When Cs2MoTlF6 [Fm-3m] is calculated with GGA-PBE, the volume is 21.9 Å³/atom. Experimentally, it has a volume of 20.72 Å³/atom (diffraction).
We ran SevenNet-0+D3(BJ) (machine-learned potential) on ordered KTa₀.₅Nb₀.₅O₃ [Fm3̄m] and found that its energy relative to the P4mm structure is 1.67 meV/atom.